DFT results

Within PBE, Ir2Ni2SiGe (space group P3m1, no. 156) (external pressure of 2.5 GPa) is found to have a calculated band gap of 0.00 eV.

When ZrSe2 (P-3m1) is measured, the band gap is 1.2 eV. Within HSEsol, ZrSe2 (zirconium selenide) (space group P-3m1, no. 164) (remark: doubtful: the step to a band edge, which was taken from another method's bands, may not hold here) is found to have a calculated band gap of 0.57 eV.

CrF3 (chromium fluoride) (space group R-3c, no. 167) (NM calculation) was studied in HSE06, where its calculated band gap equals 0.00 eV.

In the lab, Gd2O3 (Ia-3) shows a band gap of 5.3 eV (approximate). Gd2O3 (gadolinium oxide) (space group P6/mmm, no. 191) was studied in PBE, where its calculated band gap equals 1.45 eV.

SnGeSiS6 (space group P2, no. 3) was studied in HSE06@PBE, where its calculated band gap equals 2.11 eV.

Within HSE06@PBE, PbSi5N8 (space group R-3m) (+4.5% biaxial strain in the (0001) plane, other dimensions held) is found to have a calculated band gap of 1.86 eV.

Within revPBE, the Sr-V-Bi compound SrVBi2 (space group I4/mmm, no. 139) (-1.5% equibiaxial strain in (001)) is found to have a calculated band gap of 0.00 eV.

Within LDA, GeSi3C3Sn (space group Pm, no. 6) (external pressure of 10 GPa) is found to have a calculated band gap of 0.00 eV.

In experiments on unstrained Ag2O (Pn-3m), the band gap is 1.2 eV (300 K). Within r2SCAN, hexagonal Ag2O (uniaxially strained by +2% along [11-20], zero transverse strain) is found to have a calculated band gap of 0.00 eV.

As measured, BaZrS3 (Pnma) has a band gap of 1.92 eV (single crystal, 295 K, band-to-band photoluminescence). orthorhombic perovskite BaZrS3 was studied in rVV10, where its calculated band gap equals 0.76 eV.

When CuAl0.5Ga0.5O2 (alloy, R-3m) is measured, the band gap is 2.84 eV (optical absorption). Within PBEsol, Cu2AlGaO4 (space group P-3m1) is found to have a calculated band gap of 1.18 eV.

Within GW (G0W0@PBE), SnZnO2 (tin zinc oxide) (space group P4mm, no. 99) (external pressure of 2 GPa) is found to have a calculated band gap of 1.70 eV.

the Mo-Ru-Ni compound MoRuNi2 (space group Pmmm, no. 47) was studied in LDA, where its calculated band gap equals 0.00 eV.

the Ti-Ta-Al compound TiTaAl2 (space group Cmmm, no. 65) was studied in PBE, where its calculated band gap equals 0.00 eV.

Within r2SCAN, Li2CSe3 (space group P63/mcm) is found to have a calculated band gap of 0.00 eV.

Experimentally, CdZnSe2 (alloy, F-43m) has a band gap of 2.1 eV (experimental value quoted from Adachi's 2009 compilation). CdZnSe2 (cadmium zinc selenide) (space group Pmc2_1, no. 26) was studied in HSE06, where its calculated band gap equals 1.46 eV.